First-principles data

| crystal | symmetry | experiment | functional | magnetic moment per atom [μB/atom] |
|---|---|---|---|---|
| Cd4Rh | Im-3m, No. 229 | - | r²SCAN | 0.00 |
| CuMnTi2 | Fm-3m, No. 225 | - | r²SCAN | 0.00 |
| IrRa2O5 | Pnma, No. 62 | - | r²SCAN+rVV10 | 0.00 |
| Ge2SeS | P-1, No. 2 | - | r²SCAN+rVV10 | 0.00 |
| Ga6Cr2Zr3 | Pmmn, No. 59 | - | r²SCAN | 0.00 |
| Sb2Se | P-3m1, No. 164 | - | r²SCAN+rVV10 | 0.00 |
| FeLiBO3 | C2/c, No. 15 | - | r²SCAN+U | 0.00 |
| GaAl2P3O12 | C2, No. 5 | - | r²SCAN | 0.00 |
| Mo2Gd2O7 | I41/a, No. 88 | Mo2Gd2O7 (cubic pyrochlore, Fd-3m): saturation moment per atom = 1.436 μB (powder, 2.5 K, magnetisation) | r²SCAN+U | 1.64 |
| FeAcO3 | Pm-3m, No. 221 | - | r²SCAN+U | 0.00 |
| Nb4AlC2 | P63/mmc | - | PBEsol | 0.00 |
| LiH2AsO4 | Pna21, No. 33 | - | r²SCAN | 0.00 |